Computed values

Formula	Space group	System	Functional	Remark	Total magnetic moment per atom [μ_B/atom]	expt.
GdYN2	P4/mmm	(110) surface, 7.3 Å film	GGA-PBEsol	-	1.75	-
MnCo2Pd	P4mm	(110) surface, 7.8 Å film	r2SCAN meta-GGA	-	2.06	-
L12 NiFe3	-	(111) slab, film thickness 8.0 Å	GGA-PBE	-	2.03	-
NiFeB	Ima2	(010) slab, film thickness 10.0 Å	GGA-PBEsol	-	0.80	-
rutile MnF2	P42/mnm	(001) slab, film thickness 9.9 Å	WC	not the ground state	1.67	-
Ti2AgZn	P4/mmm	-	DFT-LDA	-	0.00	-
CrAgSe2	R3m	-	GGA-PBEsol	-	0.75	saturation moment per atom 0.7 μB (hexagonal delafossite-type, polar R3m, single crystal, in a saturating field, pulsed-field magnetization)
CrF2	P21/c	(001) slab, film thickness 7.1 Å	r2SCAN meta-GGA	-	1.33	-
TaFeO4	P21/c	(001) slab, film thickness 5.1 Å	r2SCAN meta-GGA	not the ground state	0.83	-
Cu2Co	C2/m	(100) slab, film thickness 18.4 Å	r2SCAN meta-GGA	-	0.59	-
Fe2SeTe	Pmmn	(100) slab, film thickness 5.8 Å	GGA-PBEsol	-	0.80	-
ZnMnTe2	R3m	(11-20) slab, film thickness 8.7 Å	GGA-PBE	not the ground state	1.25	-